## InGaS2 (P-3m1), neutral sulfur antisite on the gallium site (S_Ga), 32-atom simulation cell, +0.75% equibiaxial strain parallel to (0001)
PBE+D4 results
calculated largest eigenvalue gap in the neighborhood of the Fermi level: 0.841 eV
calculated occupied-unoccupied gap: 0.000 eV

## digallium pentatelluride (I4/m), neutral interstitial hydrogen (H_i), 28-atom simulation cell
DFT (PBEsol) results
calculated largest eigenvalue gap in the neighborhood of the Fermi level: 0.629 eV
calculated occupied-unoccupied gap: 0.000 eV
experimental value: Ga2Te5 (I4/m): smallest direct gap 1.36 eV (film, optical absorption corrected for scattering)

## GeSi2N4 (Pm)
HSE06@PBE results
calculated largest eigenvalue gap in the neighborhood of the Fermi level: 5.011 eV
calculated occupied-unoccupied gap: 5.011 eV

## CuPt-ordered Ga2PAs, silicon incorporated on the gallium sublattice (Si_Ga) (next to 1 As and 3 P), dopant: Si, 12.5%
PBEsol+D3(BJ) results
calculated largest eigenvalue gap in the neighborhood of the Fermi level: 0.544 eV
calculated occupied-unoccupied gap: 0.000 eV
experimental value: undoped GaP0.5As0.5 (alloy, F-43m): band gap 2.05 eV